Simulation summary

tetragonal tantalum dioxychloride [No. 131], P = 4.5 GPa by DFT (PBE) -> cell volume per atom 18.7 Å3/atom
orthorhombic AlB₇N₈ [No. 44], P = 8 GPa by GFN1-xTB (tight binding) -> cell volume per atom 8.2 Å3/atom
monoclinic ordered Ta₀.₅Nb₀.₅N [No. 12], P = 3 GPa by r2SCAN meta-GGA -> cell volume per atom 10.7 Å3/atom
monoclinic ordered CoGe₀.₄Si₀.₆ [No. 12], (001) in-plane biaxial strain of -1.5% by MACE-MPA-0 (machine-learned potential) -> cell volume per atom 11.0 Å3/atom
tetragonal La₃Ti₂RuO₉ [No. 123], P = 16 GPa by DFT (PBE) -> cell volume per atom 11.7 Å3/atom
tetragonal zirconium silicon sulfide [No. 129] by revPBE -> cell volume per atom 17.4 Å3/atom; vs experiment: volume 16.86 Å³/atom (diffraction)
rhombohedral lead titanate [No. 160] by DFT (PBEsol) -> cell volume per atom 12.3 Å3/atom; vs experiment: PbTiO3 (P4mm): volume 12.63 Å³/atom (diffraction)
ZrTi3O8 [P2], at 15 GPa by DFT (PBE) -> cell volume per atom 9.8 Å3/atom